SnGeSi4O12 in C2, -2.4% biaxial strain in the (001) plane, other dimensions held
functional: PBEsol
theoretical direct band gap: 3.802 eV

TiGeO4 in Cmmm, no. 65
functional: GW (G0W0@PBE)
theoretical direct band gap: 2.735 eV

wurtzite AlN in P63mc, +3.6% biaxial strain in the (0001) plane, other dimensions held
functional: HSE06@PBE
theoretical direct band gap: 4.689 eV
expt.: unstrained AlN (2H, P63mc): band gap = 6.2 eV (300 K)

MgSiF6 in P4/mmm, no. 123
functional: PBEsol
theoretical direct band gap: 1.919 eV

FeSi-type RuSi in P2_13, no. 198, +3% uniaxial strain along [111]
functional: PBEsol
theoretical direct band gap: 0.254 eV
expt.: unstrained RuSi (P213): band gap = 0.26 eV (electrical transport)

LaBiAl2O6 in P4/mmm, no. 123
functional: HSE06@PBE
theoretical direct band gap: 4.610 eV

BaSrHf2O6 in P4/mmm, no. 123
functional: GLLB-SC
theoretical direct band gap: 6.771 eV

Na2SrGeS4 in I-42m, no. 121, +3% uniaxial strain along [001]
functional: HSE06@PBE
theoretical direct band gap: 3.591 eV
expt.: unstrained Na2SrGeS4 (R3c): band gap = 3.8 eV (powder, optical absorption edge)

Ca4Te3Se in Pm-3m, no. 221
functional: HSE06
theoretical direct band gap: 2.480 eV

CsH2SbO4 in P21, -2.25% biaxial strain in the (001) plane, other dimensions held
functional: PBE
theoretical direct band gap: 2.872 eV

Ge4P2BrCl, sheet, +6% uniaxial strain in its plane, at right angles to a shortest lattice vector
functional: r²SCAN
theoretical direct band gap: 1.640 eV

TaNbO5 in Pm, no. 6, -1% biaxial strain in the (010) plane
functional: PBEsol
theoretical direct band gap: 2.286 eV